Calculated properties

We ran DFT-LDA on AuGeBi (P3m1) and found that its DOS within ~0.2 eV of E_F is 0.455 states/eV per atom and its Fermi-surface average of v_F is 10.24 10⁵ m/s.

We ran HISS on TaNb2Mn (Immm) and found that its DOS within ~0.2 eV of E_F is 0.408 states/eV per atom and its Fermi-surface average of v_F is 6.091 10⁵ m/s.

When Ga2AgLa (R-3m) is calculated with AM05, the DOS within ~0.2 eV of E_F is 0.469 states/eV per atom and the Fermi-surface average of v_F is 5.381 10⁵ m/s.

When NiTe (R-3m) ([1-100] axis strained uniaxially by -2%) is calculated with HSE12s+SOC, the DOS within ~0.2 eV of E_F is 0.526 states/eV per atom and the Fermi-surface average of v_F is 6.420 10⁵ m/s.

We ran r2SCAN meta-GGA on Cu3Au-type Mn3Ge (+2% (001) biaxial strain) and found that its DOS within ~0.2 eV of E_F is 0.683 states/eV per atom, its Fermi-surface average of v_F is 2.975 10⁵ m/s, its spin polarization near the Fermi level is -33.54 %, its maximum local spin moment is 3.295 μB, its energy difference ΔE with respect to the unstrained lattice is 6.762 meV/atom and its average of the two in-plane principal stresses (tension taken as positive) is 3.760 GPa. As measured, unstrained Mn3Ge (Pm-3m) has an ordered moment of 0.87 μB (powder, for Mn, saturation magnetisation per Mn).

We ran r2SCAN meta-GGA on CuPd2Sc3 (P4/mmm) (remark: doubtful: the average over energy may be far from the value at the Fermi level itself, and can even change the other way) and found that its DOS within ~0.2 eV of E_F is 0.684 states/eV per atom.

We ran DFT (PBEsol) on W3V2N5 (P-6m2) and found that its DOS within ~0.2 eV of E_F is 0.422 states/eV per atom, its G_Hill is 237.1 GPa, its E_Hill is 589.0 GPa, its single-crystal elastic constant C11 is 705.1 GPa, its single-crystal elastic constant C12 is 178.4 GPa and its single-crystal elastic constant C13 is 209.7 GPa.

When IrTa2 (I4/mmm) (using the Zr2Ir cell parameters) is calculated with r2SCAN+D3(BJ)+SOC, the DOS within ~0.2 eV of E_F is 1.011 states/eV per atom and the Fermi-surface average of v_F is 3.989 10⁵ m/s.